Simulation summary

- In2SiS3 (space group P-1, No. 2): r2SCAN+rVV10 cell volume per atom 25.1 A^3/atom
- AgZn2AlSe4 (space group I-42m, No. 121): r2SCAN+rVV10 cell volume per atom 23.3 A^3/atom
- NaSbTe2 (space group R-3m, No. 166): DFT-r2SCAN cell volume per atom 31.7 A^3/atom
- LiBa2Cu (space group P63/mmc): vdW-DF3-opt2 cell volume per atom 36.9 A^3/atom
- La6UO12 (space group R-3, No. 148): DFT-r2SCAN cell volume per atom 16.7 A^3/atom; vs experimental value: volume = 16.62 Å³/atom (diffraction)
- TiNiZn3 (space group Pm-3m, No. 221): DFT-r2SCAN cell volume per atom 13.7 A^3/atom
- NaSrSnNbO6 (space group F-43m): HSEsol cell volume per atom 12.5 A^3/atom
- CaCdSi2P4 (space group I-4, No. 82): r2SCANh cell volume per atom 21.8 A^3/atom
- Li2CeN2 (space group P-3m1): DFT-r2SCAN cell volume per atom 12.0 A^3/atom
- antiperovskite Co3CuN: revTPSS cell volume per atom 10.1 A^3/atom
- Cd3BeS4 (space group I-42m): DFT-r2SCAN cell volume per atom 22.1 A^3/atom
- Ba3Au4Sn4 (space group Immm, No. 71): DFT-r2SCAN cell volume per atom 29.5 A^3/atom
- ScAsO3 (space group Pnma, No. 62): DFT-r2SCAN cell volume per atom 11.9 A^3/atom
- NaTlS3 (space group Cm, No. 8): r2SCAN+rVV10 cell volume per atom 25.2 A^3/atom
- NdSbTe (space group P4/nmm, No. 129): r2SCAN+rVV10 cell volume per atom 29.7 A^3/atom
- LiMoS2 (space group P-1, No. 2): DFT-r2SCAN cell volume per atom 15.4 A^3/atom; vs experimental value: volume = 15.02 Å³/atom (diffraction)
- defect chalcopyrite MnGa2Se4: DFT-r2SCAN cell volume per atom 25.2 A^3/atom; vs experimental value: volume = 24.76 Å³/atom (diffraction)
- Co2CuGe2 (space group Pmma): DFT-r2SCAN cell volume per atom 12.6 A^3/atom
- Pt3S4 (space group R-3m): optB86b-vdW cell volume per atom 17.8 A^3/atom
- Gd6NiTe2 (space group P-62m, No. 189): DFT-r2SCAN cell volume per atom 27.5 A^3/atom
- ilmenite-type TlSbO3: HSE06+D3 cell volume per atom 17.1 A^3/atom; vs experimental value: TlSbO3 (P6322): volume = 17.40 Å³/atom (diffraction)
- Zr8O3N4 (space group R-3m, No. 166): DFT-r2SCAN cell volume per atom 12.8 A^3/atom
- Cu2MgSiSe2S2 (space group Pmn2_1, No. 31): DFT-r2SCAN cell volume per atom 20.2 A^3/atom
- MgAl2SiN4 (space group I-42m): DFT-r2SCAN cell volume per atom 10.5 A^3/atom
- Ba5W2N7 (space group P-1, No. 2): DFT-r2SCAN cell volume per atom 20.6 A^3/atom
- CsNdZnTe3 (space group Cmcm, No. 63): r2SCAN+rVV10 cell volume per atom 37.1 A^3/atom; vs experimental value: volume = 36.83 Å³/atom (153 K, diffraction)
- Fe5AlSi4 (space group P4/mmm, No. 123): DFT-r2SCAN cell volume per atom 10.3 A^3/atom
- Li12Mg6Ga (space group R-3, No. 148): r2SCAN+rVV10 cell volume per atom 20.4 A^3/atom
- LiBa2Pd (space group P6_3/mmc, No. 194): vdW-DF3-opt2 cell volume per atom 36.0 A^3/atom
- Pb2CdI6 (space group P-31m, No. 162): HSE06+D3 cell volume per atom 38.5 A^3/atom
- sulvanite Cu3NbSe4 (space group P-43m): DFT-r2SCAN cell volume per atom 22.7 A^3/atom
- CuMg2InSe4 (space group I-42m): r2SCANh cell volume per atom 25.4 A^3/atom